Computed values

| Formula | Symmetry | System | Method | Remark | Result | expt. |
|---|---|---|---|---|---|---|
| ordered Hf₀.₇₅Zr₀.₂₅O₂ | Pmm2 | neutral missing Hf atom (site 1 of 2), 24-atom cell | HSE06 | - | computed widest gap near the Fermi level 3.737 eV; computed gap between filled and empty levels 0.894 eV; net spin moment of the cell 4 μB; largest spin moment on one atom 0.744 μB | - |
| ScAl₂N₃ | Immm | neutral Sc-on-Al antisite defect, 30-atom cell | r2SCAN | - | computed widest gap near the Fermi level 1.551 eV; computed gap between filled and empty levels 1.551 eV | - |
| Al₆PAs₃Sb₂ | Cm | neutral missing Al atom (site 2 of 6), 36-atom cell | PBE | - | computed widest gap near the Fermi level 0.797 eV; computed gap between filled and empty levels 0.000 eV | - |
| defect chalcopyrite CdAl₂Te₄ | - | neutral missing Al atom (site 1 of 2), 35-atom cell | PBE | - | computed widest gap near the Fermi level 0.366 eV; computed gap between filled and empty levels 0.313 eV | - |
| ScAlO₃ | R3c | - | r2SCAN | - | computed widest gap near the Fermi level 5.223 eV; computed gap between filled and empty levels 5.223 eV | - |
| anticotunnite Rb₂S | - | neutral missing Rb atom (3-fold site), 24-atom cell | PBEsol | - | computed widest gap near the Fermi level 2.161 eV; computed gap between filled and empty levels 0.000 eV | - |
| Sn2SSe3 | P-1 | - | HSE06@PBE | - | computed widest gap near the Fermi level 1.142 eV; computed gap between filled and empty levels 1.142 eV | - |
| CdHgZnS3 | Cm | Se substituting for S (next to 3 Cd and 1 Hg), 1 in 18 | HSEsol | - | computed widest gap near the Fermi level 1.544 eV; computed gap between filled and empty levels 1.544 eV | - |
| ordered Zr₀.₅Ti₀.₅O₂ | P2/c | neutral missing Zr atom, 36-atom cell | PBEsol | doubtful | computed widest gap near the Fermi level 2.083 eV; computed gap between filled and empty levels 0.506 eV | undoped Zr0.5Ti0.5O2 (alloy, Pbcn): band gap = 3.65 eV (diffuse reflectance at room temperature) |
| ordered In₀.₄Ga₀.₆P₀.₄As₀.₆ | Cm | neutral P-on-Ga antisite defect (next to 1 As and 3 P), 30-atom cell | PBE | - | computed widest gap near the Fermi level 0.220 eV | - |
| MgZn3S4 | P3m1 | neutral S vacancy (site 3 of 4), under +1% of biaxial strain in the (0001) plane, 32-atom cell | HSE06@PBE | - | computed widest gap near the Fermi level 2.647 eV; computed gap between filled and empty levels 2.647 eV | Zn0.75Mg0.25S (alloy, P63mc): band gap = 3.95 eV (film, 300 K, optical transmission) |
| Cs₂RbI₃ | I4/mmm | neutral Cs-on-Rb antisite defect, 30-atom cell | HSE06+D3(BJ) | - | computed widest gap near the Fermi level 4.995 eV; computed gap between filled and empty levels 4.995 eV | - |
| Ta₂O₅ | Cmmm | Zr substitutional on Ta, 1 in 8 | r2SCAN | - | computed widest gap near the Fermi level 2.877 eV; computed gap between filled and empty levels 0.000 eV | undoped Ta2O5 (phase not stated): band gap = 4.0 eV (approximate) |
| ordered Sc₀.₆Al₀.₄N | C2/m | neutral missing N atom (next to 3 Al and 3 Sc), 30-atom cell | PBEsol | - | computed widest gap near the Fermi level 0.594 eV; computed gap between filled and empty levels 0.000 eV | - |
| LaYAuCuO₄ | P-6m2 | Mn substitutional on Cu, 1 in 6 | HSE03 | - | computed widest gap near the Fermi level 0.863 eV; computed gap between filled and empty levels 0.831 eV; net spin moment of the cell 4 μB; largest spin moment on one atom 3.335 μB | - |
| wurtzite-derived MgGeN₂ | - | O substitutional on N (site 2 of 2), 1 in 16 | PBEsol+D3(BJ) | - | computed widest gap near the Fermi level 2.564 eV; computed gap between filled and empty levels 0.000 eV | MgGeN2 (Pna21): band gap = 4.28 eV (film, optical transmittance) |